We ran SevenNet-0 (machine-learned potential) on zinc telluride [P6422] and found that its volume is 27 Å³ per atom. In experiments on ZnTe (F-43m), the volume is 28.22 Å³/atom (diffraction).

We ran PBEsol on B1 silver monobromide and found that its unit cell dimension a is 5.683 Å, its D_calc is 6.796 g/cc and its nearest-neighbor distance averaged over all atoms is 2.841 Å. Experiment gives it a = 5.77 Å (fcc) and a density of 6473 kg/m³, or 6.473 g/cm³ (cubic, 293 K).

We ran PBE+D3(BJ) on NaSbTe2 [R-3m] and found that its total energy with respect to the P3m1 structure is -202.5 meV atom⁻¹.

When CN3V4 [Pm-3m] (external pressure of 7.5 GPa) is calculated with revPBE, the near-Fermi-level density of states (DOS, window half-width ≈ 0.2 eV) is 0.753 states/eV per atom.

When In6O12W [R-3] is calculated with HSE06@PBE, the calculated Eg is 3.7 eV.

When zirconium disulphide [P-3m1] is calculated with optB88-vdW (remark: without LO-TO splitting), the highest Γ-point phonon frequency is 319 cm^-1. Measurements on it find a highest zone-centre phonon of 332.7 cm⁻¹ (1T trigonal (phase I), powder, Raman scattering).

We ran PBEsol on Ni3Ru5 [Pmm2] and found that its unit cell dimension a is 2.650 Å, its cell length b is 4.126 Å, its c lattice constant is 9.052 Å, its D_calc is 11.43 g/cc, its nearest-neighbor distance averaged over all atoms is 2.555 Å and its minimum first-shell distance around Ni is 2.542 Å.

When a two-dimensional (2D) nanosheet of HfSe2TaTe2 (uniaxial strain of +1% parallel to the shortest primitive vector) is calculated with SevenNet-0 (machine-learned potential), the E_strain is 0.355 meV atom⁻¹ and the σ2D (uniaxial, tensile positive) is 0.284 N/m.

When ordered Cd0.2Hg0.8Te [I-4m2] is calculated with PET-OMat-S+D3(BJ) (machine-learned potential), the second-order elastic constant C44 is 20.60 GPa, the VRH Poisson's ratio is 0.347, the longitudinal wave speed cL in a polycrystal is 2.840 km s⁻¹, the isotropic aggregate VS is 1.376 km s⁻¹ and the Debye temperature ΘD from the average sound velocity is 140.6 K.

We ran LDA on L12 scandium trialuminide (under biaxial strain of +1.5% in the (001) plane) (remark: without LO-TO splitting) and found that its highest Γ-point phonon frequency is 337 cm^-1.

When KNa2S3 [Amm2] is calculated with PET-MAD-S 1.6 (machine-learned potential), the ΔEf is -1.1 eV/atom.

When CdMg2O4Zn [C2/m] (under biaxial strain of -2% in the (100) plane) is calculated with PBEsol, the E_strain is 8.113 meV atom⁻¹ and the ⟨σ∥⟩ (tension positive) is -6.341 GPa.

We ran LDA on C3Si2Ti [I-4m2] (under biaxial strain of -2% in the (001) plane) and found that its E_strain is 10.47 meV atom⁻¹ and its ⟨σ∥⟩ (tension positive) is -7.502 GPa.

When O8Si3Ti [P3m1] (under biaxial strain of +3% in the (10-10) plane) is calculated with r2SCAN, the c lattice constant is 9.225 Å, the D_calc is 1.884 g/cc, the nearest-neighbor distance averaged over all atoms is 1.637 Å, the minimum first-shell distance around Ti is 1.771 Å, the longest Ti bond length in the first coordination shell is 1.863 Å and the relative change in the (10-10) interplanar spacing is -3.159 %.

We ran PBE0@PBE on cubic caesium hexafluoroaluminate [Fm-3m] (under uniaxial strain of +1% in the [110] direction) and found that its calculated direct band gap is 9.591 eV.

We ran PBEsol on MoNi [R-3m] and found that its ΔEf is 0.2 eV/atom.

When TaNbP2 [Imm2] is calculated with TPSS (remark: doubtful: it includes the strain energy of another functional's geometry), the ΔEf is -1.0 eV/atom.

When N7Sc4Y3 [R-3m] (R-3m-ordered, unlike-pair fraction 43%) is calculated with LDA (remark: doubtful: it includes the strain energy of another functional's geometry), the ΔEf is -2.4 eV/atom.

We ran PBE on B3Ga2N3P2 [Cm] (external pressure of 15 GPa) and found that its volume is 10 Å³ per atom.

When zinc monoselenide [P63mc] (in the ZnS lattice) is calculated with Stillinger-Weber (force field), the compression modulus is 240 GPa. In the lab, unstrained ZnSe (F-43m) shows a bulk modulus of 62.4 GPa.

When ordered NiGe0.125Si0.875 [Cm] is calculated with BLYP, the calculated Eg is 0.0 eV.

We ran PBE on ordered Hf0.5Ti0.5O2 [Pnc2] (under biaxial strain of +2.4% in the (001) plane, other dimensions fixed) and found that its calculated direct band gap is 2.896 eV.

We ran GFN1-xTB (tight binding) on Ga2AlBP4 [Pm] (-4.5% biaxial strain in the (001) plane) and found that its E_strain is 43.43 meV atom⁻¹ and its ⟨σ∥⟩ (tension positive) is -8.259 GPa.

We ran HSE06@PBE on Al2NbO8Ta [Pnc2] (under biaxial strain of +1.5% in the (100) plane) and found that its calculated direct band gap is 5.011 eV.

We ran PBE on Li2Pb [Fd-3m] (in the Ga2Pb lattice) and found that its nearest-neighbor distance averaged over all atoms is 3.091 Å and its ⟨dNN⟩ (Li site, 6-fold coordination) is 2.922 Å.

We ran PBEsol on Cu6Se8TaV [P-4m2] (under biaxial strain of -1% in the (001) plane) and found that its relative change in the (001) interplanar spacing is 0.469 %.

When ordered RuGe0.25Si0.75 [R3] (under biaxial strain of +3.6% in the (11-20) plane, other dimensions fixed) is calculated with PBEsol, the lowest zone-center optical phonon frequency (negative if imaginary) is 135.0 cm^-1.

We ran PBE on hexagonal close-packed titanium (under biaxial strain of +1% in the (0001) plane) and found that its unit cell dimension a is 2.969 Å, its c lattice constant is 4.610 Å, its D_calc is 4.518 g/cc, its nearest-neighbor distance averaged over all atoms is 2.872 Å, its minimum first-shell distance around Ti is 2.872 Å and its longest Ti bond length in the first coordination shell is 2.969 Å. Experimentally, unstrained Ti (A3 (hcp), P63/mmc) has a = 2.95, c = 4.688 Å. Experimentally, unstrained Ti (α, hexagonal, P63/mmc) has a density of 4.5 g/cm³.

When Mg4O7Zn3 [Cm] (uniaxially strained by +3% along [001], zero transverse strain) is calculated with LDA, the electron effective mass m* is 0.27 m₀.

We ran SevenNet-l3i5 (machine-learned potential) on AlEuP2Zn [P2/m] (remark: doubtful: it relaxed to a cell whose proportions differ from the given one's by over 8%) and found that its ΔEf is -0.7 eV/atom.

When BiIr2NbS8 [Pmn21] is calculated with PET-MAD-S 1.6+D3(BJ) (machine-learned potential), the compression modulus is 38 GPa.

We ran r2SCAN on Al3BN6Y2 [Cm] (external pressure of 3 GPa) and found that its calculated direct band gap is 2.645 eV.